{"compound": "Ga2PSb", "space_group": "P3m1", "system": "-1% (0001) biaxial strain", "method": "BLYP", "volume [Å³/atom]": 26.9}
{"compound": "Ta2ZrCN2", "space_group": "Cm", "method": "SevenNet-l3i5 (machine-learned potential)", "volume [Å³/atom]": 12.6}
{"compound": "cubic ZrO2", "system": "external pressure of 2.5 GPa", "method": "GGA-PBEsol", "volume [Å³/atom]": 10.7, "experiment": "ZrO2 (Fm-3m) at ambient pressure: volume 10.99 Å³/atom (diffraction)"}
{"compound": "In2GaAs2Sb", "space_group": "I4mm", "method": "PET-MAD-S 1.6 (machine-learned potential)", "volume [Å³/atom]": 23.5}